Computed values

At the DFT (LDA) level, Cu2LiSi [Fm-3m] shows a mean atomic volume of 11.0 Å^3/atom. Measurements on it find a volume of 12.04 Å³/atom (diffraction).

At the revPBE level, hexagonal diamond Si (at 2 GPa) shows a directional harmonic mean hole mass ⟨1/m_h*⟩⁻¹ of 0.264 m_e. Experimentally, Si (Fd-3m) at ambient pressure has a hole mass of 0.49 m_e (300 K).